A freestanding sheet of BiSbSTe₂ was studied in HSE06 (remark: doubtful), where its electron affinity χ equals 4.15 eV. A freestanding sheet of Bi₂Te₃ (180°-twisted bilayer, Te-on-Bi stacking) was studied in PET-OMat-S+D3(BJ) (machine-learned potential), where its bilayer binding energy equals 0.359 J/m^2. Within MACE-MPA-0 (machine-learned potential), AlInB2N4 (P3m1) (2 + 2 superlattice) is found to have a formation energy from the elements of -0.40 eV atom⁻¹. Within RPBE, CsVI₃ (P6₃/mmc, #194) (remark: doubtful: it includes the strain energy of another functional's geometry) is found to have a formation energy from the elements of -1.20 eV atom⁻¹. A freestanding sheet of SnBiSbTe₄ (two monolayers stacked with a 180° twist, tellurium above tellurium) was studied in HSEsol (remark: doubtful), where its IP equals 5.47 eV. Within PBE, CsLaZr₂O₆ (Amm2, #38) is found to have a harmonic mean of the directional hole effective masses of 1.443 m₀. LuYO3 (P3m1) was studied in MACE-MPA-0 (machine-learned potential), where its formation energy from the elements equals -3.70 eV atom⁻¹. Within SCAN, ordered AlAs₀.₅P₀.₅ (Pmmn, #59) (m/n superlattice, m = 2, n = 2) is found to have a D(E) averaged from about 0.4 eV below to about 0.4 eV above E_F of 0.280 states/eV per atom. A freestanding sheet of SnS₂ (180°-twisted bilayer, S-on-Sn stacking) was studied in PBE+D3(BJ), where its bilayer binding energy equals 0.301 J/m^2. Within PBE, hcp Ni is found to have an atomic volume of 10.9 Å3/atom. Experiment gives Ni (Fm-3m) a volume of 10.94 Å³/atom (293 K, diffraction). CsSnClBr₂ (Pmmm, #47) was studied in SevenNet-l3i5 (machine-learned potential), where its Γ-point frequency of the computational cell's topmost phonon branch equals 117.3 cm^-1. Within GW (G0W0@PBEsol), SiSe₂ (Ibam, #72) is found to have a calculated band gap of 2.76 eV. Measurements on SiSe2 (phase not stated) find a band gap of 2.4 eV. Within r2SCAN, LaYRh₂As₂ (Pmm2, #25) (m/n superlattice, m = 2, n = 2) is found to have a mean bond length at the Y site for 12-fold coordination of 3.159 Å. defect chalcopyrite CdGa₂S₄ (I4̄, #82) was studied in PBE, where its calculated band gap equals 2.12 eV. In experiments on it, the band gap is 3.4 eV (indirect, optical absorption). A freestanding sheet of ordered In₀.₅Ga₀.₅Se was studied in PET-MAD-S 1.6+D3(BJ) (machine-learned potential), where its formation energy from the elements equals -0.59 eV atom⁻¹. A freestanding sheet of ScBiSe₂Te (parallel-stacked bilayer, Te on top of Se) was studied in PBE+D3(BJ) (remark: doubtful), where its IP equals 3.97 eV.